DFT results

LaRuP (lanthanum ruthenium phosphide) (P4/nmm) was studied in DFT (PBEsol), where its E_f equals -1.05 eV/atom.
YScSi (yttrium scandium silicide) (I4/mmm) was studied in HSE06 hybrid DFT (remark: doubtful: it includes the strain energy of another functional's geometry), where its E_f equals -0.76 eV/atom.
Within DFT (PBEsol), the W-Ni-Cu compound WNi2Cu (P4/mmm) (remark: without LO-TO splitting) is found to have a highest phonon wavenumber at q = 0 (without LO–TO splitting) of 274 cm^-1.
Within revTPSS, Pb3S2Se (P4/mmm) is found to have a calculated smallest direct gap of 0.308 eV.
Within HSE06 hybrid DFT, BrClILi3 (Cc) (remark: doubtful: it includes the strain energy of another functional's geometry) is found to have a mixing energy relative to Li3BrI2 and Li3BrCl2 in the Imm2 structure of 7.094 meV/atom.
Within HISS, WRu3Al2 (P4/mmm) (-2% biaxial strain in the (100) plane) is found to have a calculated Eg of 0.00 eV.
ScMoN3 (scandium molybdenum nitride) (Pmc21) was studied in r2SCAN-L, where its hole effective mass (harmonic mean over directions) equals 1.117 mₑ.
ordered Hf0.5Zr0.5Li (P4mm) (with the lattice vectors of HfZrAg2) was studied in rev-vdW-DF2, where its density of electronic states g(E) within roughly 0.2 eV on either side of the Fermi level equals 0.756 states/eV per atom and its average Fermi velocity equals 3.562 10⁵ m/s.
the Zr-Mo-W compound ZrMoW4 (F-43m) was studied in DFT (PBEsol), where its unscreened plasma energy averaged over polarisation directions equals 3.426 eV, its ρ × λ (directional average) equals 11.33 10⁻¹⁶ Ω m², its VRH Poisson's ratio equals 0.360, its vL (polycrystal) equals 4.884 km/s, its transverse elastic wave velocity in the polycrystal equals 2.285 km/s and its θD from elastic constants equals 296.3 K.
AlBeInSe3Te (P1) (at p = 3 GPa) was studied in DFT (PBEsol), where its wavenumber of the lowest-lying optical phonon at the Brillouin zone centre (negative if imaginary) equals 65.08 cm^-1, its direction-averaged optical dielectric constant equals 8.038 and its n∞ (orientational average) equals 2.835.
Cs3FH2 (Fmmm) was studied in AFQMC, where its cohesive energy of the solid equals 2.418 eV/atom.
alpha-GaN (uniaxial [11-20] strain of +2.4%) was studied in DFT (PBEsol), where its volume per atom equals 11.5 Å3/atom. Experimentally, unstrained GaN (P63mc) has a volume of 11.52 Å³/atom (diffraction).